DFT results

Calculations on orthorhombic AlAgSeTe (I2_12_12_1) with PBEsol+D3 yield a volume of 26.1 Å³ per atom. Calculations on ZnSe with PET-OMat-S (machine-learned potential) yield a volume of 23.6 Å³ per atom. Measurements on it find a volume of 22.76 Å³/atom (diffraction). Calculations on tetragonal CuNiRhTa (I-4m2) with MACE-MPA-0 (machine-learned potential) yield a volume of 13.7 Å³ per atom. Calculations on cubic In2Au (Fm-3m) with HSE06 hybrid DFT yield a volume of 23.8 Å³ per atom. Experimentally, In2Au (Fm-3m) has a volume of 22.91 Å³/atom (diffraction).